Formula	Space group	Theory	Result	expt.
orthorhombic lanthanum magnesium titanate	Pmma, No. 51	DFT (r2SCAN)	cell volume per atom 12.2 A^3/atom	La2MgTiO6 (P21/c): volume 12.10 Å³/atom (diffraction)
trigonal Hf3ZrSn2C2	P3m1, No. 156	r2SCAN, from the optical spectrum	ωp,intra 5.00 eV	-
rock-salt BaO	Fm-3m	G₀W₀@r2SCAN	theoretical G0W0 band gap used for the scissor correction of the spectrum 3.84 eV; theoretical Eg^G₀W₀ 3.84 eV	band gap 3.8 eV
hexagonal Cs3Na2GeAs3	P-62m, No. 189	r2SCAN+rVV10	density ρ 3.91 g/cm3; signed distance to the hull of all other phases (positive above) 34 meV atom⁻¹; cohesive energy 2.52 eV per atom	-